Computed values

formula & space group & case & method & remark & result & expt. \\
\hline
Li2HOI & Pnma & - & GGA-PBEsol & - & volume per atom 18.7 A^3/atom & volume 19.12 Å³/atom (diffraction) \\
monoclinic ordered Mg$_{0.125}$Zn$_{0.875}$S & Pm & - & SevenNet-l3i5 (machine-learned potential) & without LO-TO splitting & maximum zone-center phonon frequency (no LO-TO splitting) 358 cm-1 & - \\
rhombohedral SbNiO$_{3}$ & R3 & - & PBE+U & - & direction-averaged hole mass m$_{h}$ (harmonic mean) 2.008 m0; largest atomic spin magnetic moment 1.789 μB & - \\
trigonal Fe$_{2}$Rh$_{3}$In & P$\bar{3}$m1 & +1% isotropic strain within the (11$\bar{2}$0) plane & PET-OMat-S (machine-learned potential) & - & volume per atom 14.9 A^3/atom & - \\
rhombohedral ordered GaP$_{0.5}$Sb$_{0.5}$ & R3m & - & r²SCAN & - & DOS within ~0.2 eV of E$_{F}$ 0.026 states/eV per atom & - \\
InGa2Al2Sb5 & Imm2 & - & SevenNet-l3i5 (machine-learned potential) & - & enthalpy of formation -0.14 eV per atom & - \\
orthorhombic TiWO$_{5}$ & Pmn2$_{1}$ & -0.5% isotropic strain within the (001) plane & GGA-PBEsol & - & strain energy 0.752 meV per atom; mean in-plane stress σ$_{∥}$ (positive = tensile) -1.569 GPa & - \\
cubic Ta$_{4}$GeC$_{3}$ & P$\bar{4}$3m & - & WC & - & DOS within ~0.2 eV of E$_{F}$ 0.367 states/eV per atom & - \\
TaVSi2 & R-3m & - & r²SCAN & - & DOS within ~0.2 eV of E$_{F}$ 0.692 states/eV per atom; Fermi-surface average of v$_{F}$ 3.921 10⁵ m/s & - \\
beta-GaS & P6$_{3}$/mmc & ε$_{biax}$ = +3% in the (0001) plane, all other strains zero & PET-MAD-S 1.6+D3(BJ) (machine-learned potential) & - & strain energy 17.48 meV per atom; mean in-plane stress σ$_{∥}$ (positive = tensile) 4.045 GPa & - \\
tetragonal Zr$_{2}$Ni & I4/mcm & - & GGA-PBEsol & - & DOS within ~0.2 eV of E$_{F}$ 1.026 states/eV per atom; melting point 1293 K & melting point 1393 K \\
fluorite-type PtSn$_{2}$ & - & ε$_{biax}$ = -2.4% in the (001) plane, all other strains zero & r²SCAN & - & DOS within ~0.2 eV of E$_{F}$ 0.281 states/eV per atom; Fermi-surface average of v$_{F}$ 9.637 10⁵ m/s & - \\
rhombohedral MgInAlO$_{4}$ & R3m & P = 4.5 GPa & GGA-PBEsol & - & length of lattice vector a 3.258 Å; cell length c 24.95 Å; ρ 4.998 g/cm^3; average nearest-neighbor distance ⟨d$_{NN}$⟩ 1.927 Å; smallest first-neighbour distance of magnesium 1.943 Å; distance from Mg to its farthest first-shell neighbor 1.964 Å & - \\
monoclinic Mo$_{5}$CrN$_{6}$ & C2/m & - & GGA-PBEsol & - & DOS within ~0.4 eV of E$_{F}$ 0.552 states/eV per atom & - \\
chalcopyrite ZnGeAs$_{2}$ & I$\bar{4}$2d & - & rSCAN & - & calculated E$_{g}$ (direct) 0.559 eV & band gap 1.15 eV \\
orthorhombic Mn$_{4}$NiO$_{5}$ & Amm2 & - & r²SCAN & - & largest atomic spin magnetic moment 4.500 μB & - \\
ZnGeCl$_{6}$ & - & freestanding sheet & HSE06@PBE & - & electron affinity 4.66 eV & - \\
orthorhombic Nb$_{8}$C$_{3}$N$_{5}$ & Pmmm & +1.5% isotropic strain within the (001) plane & PET-MAD-S 1.6 (machine-learned potential) & - & volume per atom 11.2 A^3/atom & - \\
hexagonal Y$_{2}$InP$_{3}$ & P$\bar{6}$m2 & - & GGA-PBEsol & - & length of lattice vector a 3.900 Å; cell length c 10.02 Å; ρ 4.851 g/cm^3; average nearest-neighbor distance ⟨d$_{NN}$⟩ 2.794 Å & - \\
hexagonal In$_{2}$GaAlO$_{6}$ & P$\bar{6}$m2 & - & HSE06@PBE & - & calculated bandgap 3.50 eV & - \\
tetragonal LuNi$_{2}$B$_{2}$C & I4/mmm & - & GGA-PBEsol & - & enthalpy of formation -0.54 eV per atom & - \\
orthorhombic HgBe$_{3}$S$_{2}$Se$_{2}$ & Pmm2 & ε$_{biax}$ = +2% in the (010) plane, all other strains zero & GGA-PBEsol & - & direction-averaged hole mass m$_{h}$ (harmonic mean) 0.645 m0; strain energy 7.800 meV per atom; mean in-plane stress σ$_{∥}$ (positive = tensile) 3.532 GPa & - \\
orthorhombic TaNbAsP & Imm2 & +1% isotropic strain within the (100) plane & GGA-PBEsol & - & calculated bandgap 0.00 eV & - \\
NbN & P63mc & - & GGA-PBE & - & ρ 6.752 g/cm^3; average nearest-neighbor distance ⟨d$_{NN}$⟩ 1.979 Å; length of lattice vector a 3.183 Å; cell length c 5.995 Å; shortest Nb nearest-neighbor distance 1.979 Å & NbN (NaCl type, Fm-3m): density 8.371 g/cm³ (298 K, theoretical, from lattice constants) \\